Q: What does r2SCAN+U give for Li3Mg2Ni2O8Ru (Fmm2)?
A: The bulk modulus is 145 GPa.

Q: What does DFT (r2SCAN) give for B2 MgO?
A: The volume is 9.0 Å³ per atom.
In experiments on MgO (Fm-3m), the volume is 9.35 Å³/atom (300 K, diffraction).

Task: estimate the r2SCANh result for Ag4Li6Mg5S20Si5 (Pc).
Answer: calculated band gap 4.13 eV

Q: What does DFT (r2SCAN) give for HfNZn (P3)?
A: The calculated band gap is 0.00 eV.

Task: estimate the r2SCAN+rVV10 result for GeIn2PtS5 (Cmcm).
Answer: net magnetic moment 0.00 μB per atom

Task: estimate the a learned potential, on a structure that the potential relaxed and DFT didn't result for O2Sb (P-1).
Answer: volume by a learned potential, on a structure that it relaxed and DFT didn't 17.21 Å³ per atom, formation energy by a learned potential, on a structure that it relaxed and DFT didn't -1.492 eV per atom and energy above rivals by a learned potential, on a structure that it relaxed and DFT didn't 107 meV per atom
Experiment gives Sb2O4 (orthorhombic, Pna21) a formation enthalpy of -908 kJ/mol, or -1.57 eV/atom. Experiment gives O2Sb (Pna21) a volume of 12.83 Å³/atom (diffraction).

Task: estimate the r2SCAN+rVV10 result for As4Co3Sn3 (Pc).
Answer: volume 17.8 Å³ per atom

Q: What does DFT (r2SCAN) give for O5SrTeTi (P-1)?
A: The net magnetic moment is 0.00 μB per atom.

Task: estimate the r2SCAN+rVV10 result for AlCrPtSe4 (P-3m1).
Answer: density 6.46 g/cm³, energy above competing phases 72 meV/atom, cohesive energy 4.21 eV/atom and states at Fermi level 0.17 per eV per atom

Q: What does r2SCAN fit to orders, Monte Carlo give for As6Ba3Cu2MgMn6Te2 (Imm2) (transition: Curie)?
A: The Curie temperature by the fit to orders is 314 K.

Q: What does r2SCAN+U give for Mn2O3 (C2/c)?
A: The volume is 10.3 Å³ per atom.
As measured, Mn2O3 (Ia-3) has a volume of 10.45 Å³/atom (diffraction).

Q: What does r2SCAN+DMFT at 600 K, paramagnetic give for NiMo2O6 (Pbcn) (double counting: following, bands: r2scan, kelvin: 600)?
A: The paramagnet's largest lasting local moment along one axis by DMFT is 1.83 μB and the largest instantaneous local moment along one axis by DMFT is 1.89 μB.

Q: What does DFT (r2SCAN) give for BBe2NO6 (P21)?
A: The formation energy is -1.95 eV per atom.

Q: What does r2SCANh give for In2Se3 (R3m)?
A: The calculated least direct gap is 1.64 eV, the calculated band gap with spin-orbit coupling is 1.46 eV, the density is 5.50 g/cm³ and the energy above competing phases is 7 meV/atom.
Measurements on it find a band gap of 1.25 eV (alpha (3R), rhombohedral layered, 300 K, scanning tunnelling spectroscopy) and a band gap of 1.42 eV (alpha, 3R rhombohedral, single crystal, UV-vis absorption). Measurements on In2Se3 (phase not stated) find a density of 5.7 g/cm³.

Q: What does DFT (r2SCAN) give for Ca2Ge5La3 (P63/mmc)?
A: The net magnetic moment is 0.00 μB per atom.

Task: estimate the DFT (r2SCAN) result for CsAgI2 (I4/mcm).
Answer: density 5.07 g/cm³, energy above competing phases 23 meV/atom and cohesive energy 2.56 eV/atom